We ran r2SCAN on GaBAs2 (R3m, rhombohedral) ((10-10)-plane biaxial strain: +0.5%) and found that its energy relative to the unstrained cell is 0.596 meV/atom and its mean in-plane stress, positive in tension is 1.120 GPa.

When delafossite ScCuO2 (R-3m, rhombohedral) ((11-20)-plane biaxial strain: +1%) is calculated with PBEsol, the volume is 12.7 Å³ per atom. As measured, unstrained ScCuO2 (R-3m) has a volume of 12.75 Å³/atom (diffraction).

When SrO2 (strontium dioxide) (Immm, orthorhombic) (at 5 GPa) is calculated with PBEsol, the calculated band gap is 2.11 eV.

We ran r2SCAN on 27R-carborundum (uniaxial strain ε = -2% along [0001]) and found that its energy relative to the unstrained cell is 7.498 meV/atom and its uniaxial stress, positive in tension is -11.73 GPa.

When LaTi2Ga4 (I4/mmm, tetragonal) is calculated with HISS, the density of states within about 0.2 eV of the Fermi level is 0.496 states/eV per atom.

We ran r2SCAN on Sc2SSe2 (Immm, orthorhombic) ((001)-plane biaxial strain: +3%) and found that its volume is 24.3 Å³ per atom.

When NiCo2Pd (P4mm) is calculated with PBEsol, the elastic constant C12 is 102.0 GPa, the elastic constant C13 is 180.1 GPa, the elastic constant C33 is 302.3 GPa, the elastic constant C44 is 138.9 GPa, the largest spin moment on one atom is 1.788 μB and the Poisson's ratio (Hill average) is 0.299.

When SnGeSi4 (Imm2, orthorhombic) (at 2 GPa) is calculated with GFN1-xTB (tight binding), the volume is 23.3 Å³ per atom.

When ordered Zr0.5Ti0.5Se2 (P2/m, monoclinic) (uniaxial strain ε = -3% along [010]) is calculated with HSE06+D3(BJ) (remark: without LO-TO splitting), the top optical phonon is 321 cm⁻¹.

We ran r2SCAN-L on Zr2Al3 (P4/m, tetragonal) and found that its volume is 18.4 Å³ per atom.

When SrCaHgF6 (Imm2, orthorhombic) is calculated with PBEsol, the energy of formation is -3.10 eV per atom.

When Ag2ZnIn (Cmmm) is calculated with r2SCAN (remark: without LO-TO splitting), the top optical phonon is 170 cm⁻¹.